Calculated properties

Within B3LYP, fluorite-type SrCl2 is found to have a highest phonon at Γ with LO-TO splitting of 218 cm⁻¹ and a LO phonon at Γ of 218 cm⁻¹. Experimentally, it has a zone-centre LO phonon of 243 cm⁻¹ (fluorite).
pyrite FeS2 (Pa-3, no. 205) was studied in MS2, where its energy of formation equals -0.68 eV/atom. When it is measured, the formation enthalpy is -178 kJ/mol, or -0.615 eV/atom (pyrite, 298 K).
ScOs2 (P63/mmc) was studied in r2SCAN0, where its net moment equals 0.32 μB/atom.
Within AM05, RhCeAs (Pnma, no. 62) is found to have a bulk modulus of 106 GPa. In the lab, it shows a bulk modulus of 70 GPa (250 K, synchrotron powder XRD in a diamond anvil cell to 2.5 GPa).
Within PBE0, NaNO2 (Imm2, no. 44) (remark: the highest polar mode's) is found to have a TO phonon at Γ of 1429 cm⁻¹.
HoRh (Pm-3m) was studied in MS2 (remark: 4f moments left out), where its spin moment of Rh equals 0.00 μB.
Within PBEsol-1/2, MgO (Fm-3m) (on the r2SCAN structure) is found to have a theoretical least direct gap of 7.32 eV. As measured, it has a band gap of 7.8 eV (magnesia).
Ba2YbTaO6 (Fm-3m) was studied in HSE06, where its energy of formation equals -3.21 eV/atom.
BiCsGeS4 (P21/c, no. 14) was studied in r2SCAN, where its volume equals 29.9 Å³/atom. Experiment gives it a volume of 28.72 Å³/atom (153 K, diffraction).
gamma-PbCsI3 (Pnma, no. 62) (geometry: r2SCAN-rVV10) was studied in PBE0, where its theoretical least direct gap equals 2.93 eV.
olivine Cd2GeO4 was studied in BEEF-vdW, where its theoretical band gap equals 1.21 eV. Experimentally, Cd2GeO4 (Pnma) has a band gap of 3.15 eV (powder, photoelectrolysis spectra).
Pt2Si (I4/mmm) was studied in PBEsol, where its energy of formation equals -0.75 eV/atom. Experimentally, it has a formation enthalpy of -213 kJ/mol (298 K).
Within vdW-DF3-opt2, YCsTe3O8 (R-3, no. 148) is found to have a lattice constant a of 7.323 Å and a lattice constant c of 28.945 Å. Experiment gives it a = 7.377, c = 28.933 Å (298 K, diffraction).
Within BEEF-vdW, Th3P4-type La3Se4 is found to have a longitudinal speed of sound of 3.82 km/s, a transverse speed of sound of 1.99 km/s and a Debye temperature of 219 K. Experimentally, it has a Debye temperature of 201 K (calorimetric, low-temperature heat capacity).
hexagonal LaBr3 (P63/m) was studied in rev-vdW-DF2, where its lattice constant a equals 7.940 Å and its lattice constant c equals 4.504 Å. As measured, LaBr3 (P63/m) has a = 7.965, c = 4.512 Å.
Within RPBE, zinc-blende SiC is found to have a bulk modulus of 206 GPa. In experiments on SiC (F-43m), the bulk modulus is 225 GPa (zinc blende (3C, beta), quoted earlier experiment).
KV2O13I3 (Ima2, no. 46) was studied in r2SCAN, where its volume equals 15.1 Å³/atom. In experiments on it, the volume is 15.30 Å³/atom (293 K, diffraction).
scheelite-type WCaO4 (at the r2SCAN geometry) was studied in B3LYP, where its theoretical least direct gap equals 6.00 eV.
InKS2 (C2/c, no. 15) (geometry: r2SCAN-rVV10) was studied in an optimally tuned hybrid with spin-orbit coupling, where its theoretical least direct gap equals 4.08 eV.
Within r2SCAN, filled skutterudite Os4CeP12 is found to have an elastic constant C33 of 367 GPa, an elastic constant C44 of 129 GPa and an elastic constant C66 of 129 GPa.
Within optB86b-vdW, orthorhombic FeYO3 (Pnma, no. 62) is found to have a spin moment of Fe of 3.49 μB.
Within PBE, pyrophanite (TiMnO3) (R-3, no. 148) (remark: the highest of several in any direction) is found to have a LO phonon at Γ of 655 cm⁻¹.
wurtz-stannite ZnCu2SiS4 (at the r2SCAN geometry) was studied in LC-ωPBE, where its theoretical least direct gap equals 7.62 eV. In experiments on it, the smallest direct gap is 3.32 eV (wurtz-stannite, 300 K).
Within SCAN, cubic V4GaS8 is found to have an isotropic shear modulus of 49.7 GPa, an isotropic Young's modulus of 124 GPa, an isotropic Poisson's ratio of 0.244, an elastic constant C11 of 138 GPa, an elastic constant C12 of 51.8 GPa and an elastic constant C13 of 51.8 GPa.